First-principles data

We ran r2SCAN on BaCaZr2O6 (Imm2) and found that its r2SCAN high-frequency relative permittivity is 4.39. When zinc blende AlN is calculated with r2SCAN, the r2SCAN high-frequency relative permittivity is 4.25. Experimentally, it has an electronic permittivity of 4.2 (zinc blende). When Zn₂SiTe₄ (I-42m, #121) is calculated with r2SCAN, the r2SCAN high-frequency relative permittivity is 8.10. We ran r2SCAN on GaAlN2 (P3m1) and found that its r2SCAN high-frequency relative permittivity is 4.76. Experimentally, Al0.5Ga0.5N (alloy, P63mc) has an electronic permittivity of 4.4 (film, in the basal plane, infrared ellipsometry). We ran r2SCAN on InTa3O9 (P21/m) and found that its r2SCAN high-frequency relative permittivity is 5.10. When LaCuTe₂ (P3m1, #156) is calculated with r2SCAN, the r2SCAN high-frequency relative permittivity is 10.29. We ran r2SCAN on ordered Mg₀.₄Cd₀.₆Se (I-4m2, #119) and found that its r2SCAN high-frequency relative permittivity is 5.41. We ran r2SCAN on CsNaAg2Te2 (P-3m1) and found that its r2SCAN high-frequency relative permittivity is 6.85. We ran r2SCAN on ZnCN₂ (I-42d, #122) and found that its r2SCAN high-frequency relative permittivity is 3.47. We ran r2SCAN on Zn₂(BO₃)(OH) (P2₁, #4) and found that its r2SCAN high-frequency relative permittivity is 2.72. When ZnGa₂GeN₄ (Pmn2₁, #31) is calculated with r2SCAN, the r2SCAN high-frequency relative permittivity is 5.49. We ran r2SCAN on CsLaNb₂O₇ (P4/mmm, #123) and found that its r2SCAN high-frequency relative permittivity is 4.28. We ran r2SCAN on GaAsF₆ (R-3, #148) and found that its r2SCAN high-frequency relative permittivity is 2.58. When MgTe (F-43m) is calculated with r2SCAN, the r2SCAN high-frequency relative permittivity is 4.97. We ran r2SCAN on ScSbTe₃ (R3m, #160) and found that its r2SCAN high-frequency relative permittivity is 17.87. We ran r2SCAN on CaTi₂SnO₆ (Pmn2₁, #31) and found that its r2SCAN high-frequency relative permittivity is 6.55. We ran r2SCAN on triclinic BiNbO₄ and found that its r2SCAN high-frequency relative permittivity is 5.76. We ran r2SCAN on InAsF₆ (R-3, #148) and found that its r2SCAN high-frequency relative permittivity is 2.68. When Na₂HgSiTe₄ (I-42m, #121) is calculated with r2SCAN, the r2SCAN high-frequency relative permittivity is 8.48. When KYGeS4 (P21) is calculated with r2SCAN, the r2SCAN high-frequency relative permittivity is 4.42. When Li₃DyP₂ (P-3m1, #164) is calculated with r2SCAN, the r2SCAN high-frequency relative permittivity is 10.15. We ran r2SCAN on Cu₂CdSiTeS₃ (Pmn2₁, #31) and found that its r2SCAN high-frequency relative permittivity is 7.78. When Na₂BaSiS₄ (I-42m, #121) is calculated with r2SCAN, the r2SCAN high-frequency relative permittivity is 3.95. When SrY₂F₈ (C2/m, #12) is calculated with r2SCAN, the r2SCAN high-frequency relative permittivity is 2.41. We ran r2SCAN on Y₄Zr₃O₁₂ (P-1, #2) and found that its r2SCAN high-frequency relative permittivity is 4.21. We ran r2SCAN on hexagonal perovskite RbMgH3 (P63/mmc) and found that its r2SCAN high-frequency relative permittivity is 3.29. When Ca4CdS5 (R3m) is calculated with r2SCAN, the r2SCAN high-frequency relative permittivity is 3.79. We ran r2SCAN on NaCuZrSe₃ (Pnma, #62) and found that its r2SCAN high-frequency relative permittivity is 8.11. When ThNBr (P4/nmm, #129) is calculated with r2SCAN, the r2SCAN high-frequency relative permittivity is 5.38. We ran r2SCAN on CdGa₄As₄S (R3m, #160) and found that its r2SCAN high-frequency relative permittivity is 10.18. When BiAl(BO₃)₂ (R-3, #148) is calculated with r2SCAN, the r2SCAN high-frequency relative permittivity is 3.91. When zinc blende ZnS (F-43m, #216) is calculated with r2SCAN, the r2SCAN high-frequency relative permittivity is 5.43. Experimentally, ZnS (F-43m) has an electronic permittivity of 5.2 (sphalerite).